La2O3 in C2/m | mBEEF | computed E_g 4.4 eV; vs measured: La2O3 (P-3m1): band gap 5.4 eV
Mg3Cd2Se5 in I-4m2 | PBEsol | heat of formation -1.0 eV per atom
Hf2TaCN2 in I4mm | r2SCAN | heat of formation -1.4 eV per atom
CuIn2AsTe2 in I-4m2 | HSE06 | heat of formation -0.4 eV per atom
Ta2NbV3 in R-3m | LDA | electronic density of states near the Fermi level (within about 0.4 eV) 1.148 states/eV per atom
GaAl3N4 in P-4m2, biaxially strained by -1.2% in the (001) plane | PBEsol+D3(BJ) | computed minimum direct band gap 3.319 eV; vs measured: GaAl3N4 (alloy, P63mc): band gap 5.2 eV (film, doped, 295 K, photoluminescence)
NaBa4CuC2O10 in I-42m, at 12 GPa | MACE-MPA-0 (machine-learned potential) | volume 13 Å³ per atom
Ga3PAs2 in I-4m2, biaxially strained by +2.4% in the (001) plane | PET-MAD-S 1.6+D3(BJ) (machine-learned potential) | strain energy 8.466 meV atom⁻¹ | avg. in-plane stress (+ = tension) 2.565 GPa